DFT results

Ga5AlP3As3 (space group Pmm2), -1% uniaxial strain along [001]
functional: DFT-PBEsol
reciprocal of the direction-averaged inverse hole effective mass: 0.173 m_e
E_strained − E_unstrained: 0.624 meV atom⁻¹
uniaxial stress (+ tensile, − compressive): -0.852 GPa

Fe₄PtNi₅ (space group P2/m, No. 10)
functional: LAK
calculated VBM–CBM gap: 0.00 eV

TlI (space group Cmcm)
functional: DFT (LDA)
mean atomic volume: 34.6 Å^3/atom
experimental value: volume = 38.86 Å³/atom (diffraction)

CoWP (space group Pnma, No. 62), under biaxial strain of +3% in the (001) plane
functional: DFT-PBE
average DOS within approximately ±0.4 eV of the Fermi level: 0.613 states/eV per atom
E_strained − E_unstrained: 28.22 meV atom⁻¹
average in-plane stress (tensile positive): 11.97 GPa

GeSiO4 (space group P63mc), at 5 GPa
functional: DFT-PBEsol
length of lattice vector a: 5.413 Å
c-axis lattice parameter: 8.833 Å
volumetric mass density: 2.441 g/cc
⟨d_NN⟩: 1.619 Å
smallest first-neighbour distance of germanium: 1.713 Å
maximum first-shell Ge–neighbour separation r_max: 1.713 Å

ordered CuInS₁.₅Se₀.₅ (space group C2, No. 5)
functional: DFT-PBE
remark: doubtful
Voigt–Reuss–Hill shear modulus: 22.67 GPa
VRH Young's modulus: 60.42 GPa
Poisson's ratio (Hill): 0.333
longitudinal wave velocity of the polycrystalline aggregate: 4.330 km s⁻¹
transverse elastic wave velocity in the polycrystal: 2.169 km s⁻¹
Debye temperature from elastic wave velocities: 255.0 K

CdZnS2 (space group P3m1)
functional: DFT (r2SCAN)
remark: doubtful: it includes the strain energy of another functional's geometry
total energy with respect to the R3m structure: 0.27 meV atom⁻¹

WSSe (space group P-3m1, No. 164), under biaxial strain of +1% in the (0001) plane
functional: GFN1-xTB (tight binding)
mean atomic volume: 18.2 Å^3/atom

ordered Hf₀.₅Ti₀.₅O₂ (space group P-4m2, No. 115)
functional: PBE+U
calculated VBM–CBM gap: 2.80 eV
experimental value: Hf0.5Ti0.5O2 (orthorhombic, Pbcn): optical gap = 3.42 eV (film, as deposited, indirect allowed transition, XPS Hf:Ti 0.48:0.52, optical absorption)

SrCaZr2O6 (space group Imm2), at 15 GPa
functional: DFT-PBE
mean atomic volume: 12.8 Å^3/atom

cubic SrTiO₃, under uniaxial strain of -2% in the [001] direction
functional: DFT (LDA)
mean atomic volume: 11.4 Å^3/atom
experimental value: unstrained SrTiO3 (Pm-3m): volume = 11.91 Å³/atom (diffraction)

Al₄HfZrC₅ (space group R3m, No. 160)
functional: optB88-vdW
remark: doubtful: it includes the strain energy of another functional's geometry
E_f: -0.60 eV per atom

NiAg (space group R-3m, No. 166), under uniaxial strain of +0.5% in the [0001] direction
functional: SevenNet-l3i5 (machine-learned potential)
lowest Γ-point phonon frequency excluding acoustic modes (imaginary reported as negative): 99.09 1/cm

3R-NbSe₂ (space group R3m, No. 160)
functional: PBE+D3(BJ)
length of lattice vector a: 3.422 Å
c-axis lattice parameter: 18.62 Å
volumetric mass density: 6.618 g/cc
⟨d_NN⟩: 2.593 Å
experimental value: a = 3.45 Å (3R); NbSe2 (P63/mmc): density = 6.3 g/cm³

Zr3Ti4N7 (space group C2/m), -0.8% uniaxial strain along [001]
functional: DFT-PBEsol
length of lattice vector a: 10.27 Å
b: 3.093 Å
c-axis lattice parameter: 9.211 Å
volumetric mass density: 6.427 g/cc
⟨d_NN⟩: 2.135 Å
smallest first-neighbour distance of nitrogen: 2.112 Å

InAl₅Sb₆ (space group C222, No. 21), under uniaxial strain of +1.2% in the [100] direction
functional: HSE06@PBE
calculated VBM–CBM gap: 1.63 eV

YScIn₂N₄ (space group Cm, No. 8)
functional: DFT-PBE
volumetric mass density: 6.639 g/cc
⟨d_NN⟩: 2.307 Å

ordered W₀.₂₅Mo₀.₇₅Se₀.₂₅Te₁.₇₅ (space group Pm, No. 6), under uniaxial strain of +1% in the [100] direction
functional: PBE+D3(BJ)
average DOS within approximately ±0.4 eV of the Fermi level: 0.358 states/eV per atom
E_strained − E_unstrained: 0.919 meV atom⁻¹
uniaxial stress (+ tensile, − compressive): 1.243 GPa

ordered Al₀.₅In₀.₅CuO₂ (space group P-3m1, No. 164), under biaxial strain of -2.4% in the (0001) plane
functional: DFT-PBEsol
E_strained − E_unstrained: 11.43 meV atom⁻¹
average in-plane stress (tensile positive): -6.143 GPa

ordered Ta₀.₈₇₅Nb₀.₁₂₅ (space group Im-3m, No. 229)
functional: DFT (r2SCAN)
mean atomic volume: 18.2 Å^3/atom

IrCuAl₆ (space group P-6m2, No. 187), 7.5 GPa
functional: DFT (r2SCAN)
volumetric strain: -5.036 %

ordered Sn₀.₃₇₅Ge₀.₆₂₅S₀.₅Se₀.₅, two-dimensional structure, biaxial strain ε_∥ = +1%
functional: LDA+SOC
remark: doubtful
valence band maximum below the vacuum level: 4.91 eV

TiSiO4 (space group Cc), on the lattice of GeSiO4
functional: hybrid DFT (HSE06)
calculated direct band gap: 5.727 eV

GdB₆ (space group Pm-3m, No. 221)
functional: DFT-PBE
net magnetization: 0.97 μ_B/atom